## ordered Mg2Si0.75Ge0.25 (No. 221)
GGA-PBEsol results
volume per atom: 21.2 Å^3/atom

## CuCr2C (No. 59)
PET-OMat-S (machine-learned potential) results
volume per atom: 10.8 Å^3/atom

## ZnMg2O3 (No. 129)
r²SCAN results
volume per atom: 9.4 Å^3/atom

## Cu2Ni4NbTa (No. 25)
PET-OMat-S (machine-learned potential) results
volume per atom: 12.7 Å^3/atom

## ordered MgS0.2Te0.8 (No. 119)
r²SCAN results
volume per atom: 31.2 Å^3/atom

## Co2PdGe2 (No. 127)
GGA-PBEsol results
volume per atom: 12.5 Å^3/atom

## L12 Pt3Zn (No. 221)
r²SCAN results
volume per atom: 14.8 Å^3/atom
measured: volume 14.75 Å³/atom (diffraction)

## Zr3Au3Cu2 (P-62m)
GGA-PBEsol results
volume per atom: 17.5 Å^3/atom

## Al2SiGeO6 (P31m)
HSE results
volume per atom: 11.2 Å^3/atom

## PtRh2Ir (No. 166)
GGA-PBEsol results
volume per atom: 14.0 Å^3/atom

## D019 WCo3 (P63/mmc)
EAM (force field) results
volume per atom: 12.1 Å^3/atom
measured: volume 11.69 Å³/atom (diffraction)

## CdLiAgSiSe2S2 (No. 1)
GGA-PBEsol results
volume per atom: 22.4 Å^3/atom

## Pd2CaGeP (No. 42)
MACE-MPA-0 (machine-learned potential) results
volume per atom: 18.0 Å^3/atom

## Al7Ta6 (No. 166)
SevenNet-l3i5 (machine-learned potential) results
volume per atom: 16.5 Å^3/atom

## Ag2Cd4InGaSe8 (Amm2)
r²SCAN results
volume per atom: 27.7 Å^3/atom

## GaSc5N6 (No. 12)
r²SCAN results
volume per atom: 11.2 Å^3/atom